Calculated properties

Within HSE06, CuGe2O5 [P-1] is found to have a maximum spin magnetic moment on a single atom of 0.759 Bohr magnetons.
Within r2SCAN, Co5Ga4Al [P4/mmm] (-1.5% uniaxial strain along [110]) is found to have a volume of 11.4 Å3/atom.
Fe13Ge3 [Pm-3m] ([111] axis strained uniaxially by -1.5%) was studied in HSE12s, where its net magnetic moment μ equals 2.31 μ_B/atom.
NaHCl2 [Pnnm] ([010] axis strained uniaxially by +4.5%) was studied in PBEsol, where its volume equals 21.1 Å3/atom.
Within SevenNet-l3i5 (machine-learned potential), PrAg7O12 [Im-3] ([110] axis strained uniaxially by +0.75%) is found to have a volume of 12.8 Å3/atom.
C11H12FAtN4O3 [P1] was studied in r2SCAN+rVV10, where its hole effective mass m_h* harmonically averaged over directions equals 2.389 m₀.
Within TPSS, CaPbTl2Se2Br2 [R3m] is found to have a calculated smallest direct gap of 1.412 eV.
Within rSCAN, InAl5N5Sb [P3m1] is found to have a DOS within ~0.4 eV of E_F of 0.084 states/eV per atom.
In the lab, unstrained La3NbO7 (Cmcm) shows a volume of 15.01 Å³/atom (diffraction). La3NbO7 [Cmcm] (+2.4% uniaxial strain along [010]) was studied in r2SCAN, where its volume equals 15.2 Å3/atom.
TaPtSi [Pnma] (+0.75% biaxial strain in the (001) plane) was studied in HSE12, where its DOS within ~0.4 eV of E_F equals 0.350 states/eV per atom, its strain energy per atom equals 1.716 meV/atom and its mean in-plane stress (negative in compression) equals 2.638 GPa.
Within LDA, CoMnVS4 [Cm] (spins up-up-down) is found to have a net magnetic moment μ of 0.00 μ_B/atom.
Within r2SCAN, CoNi3Si4 [Pmc21] is found to have a volume of 11.8 Å3/atom.
Ba3Mg6Pt3Ag2Au [Fmm2] (biaxial ε_∥ = +1.5%, (010) plane) was studied in r2SCAN, where its lattice parameter a equals 6.377 angstrom, its lattice constant b equals 18.62 angstrom, its c-axis lattice parameter equals 12.48 angstrom, its volumetric mass density equals 6.973 g/cc, its ⟨d_NN⟩ equals 2.868 angstrom and its min. Au–1NN distance equals 2.829 angstrom.
Within LDA, Ta3CoNi2Si3 [P3m1] (remark: doubtful: the average over energy may be far from the value at the Fermi level itself, and can even change the other way) is found to have a DOS within ~0.2 eV of E_F of 0.513 states/eV per atom.
Within PBEsol, keatite (SiO2) ([001] axis strained uniaxially by -0.75%) is found to have a strain energy per atom of 0.096 meV/atom and a uniaxial stress (tension positive) of -0.103 GPa.
Within HSE06, Co2Al3 [I4/mmm] is found to have a calculated energy band gap of 0.00 eV.